Na₃GdI₃Br₃ [R3, No. 146] was studied in HSE06, where its calculated band gap equals 4.20 eV.

Within HSE06, Ca₂AlSnSi₂O₉F [P1, No. 1] is found to have a calculated band gap of 5.72 eV.

ordered Cd₀.₂₅Zn₀.₇₅Se [I4̄2m, No. 121] was studied in HSE06, where its calculated band gap equals 2.10 eV. Experimentally, Cd0.25Zn0.75Se (alloy, F-43m) has a band gap of 2.46 eV (film, 15 K, photoluminescence).

B1 MgS was studied in DD-RSH-CAM, where its calculated band gap equals 4.47 eV.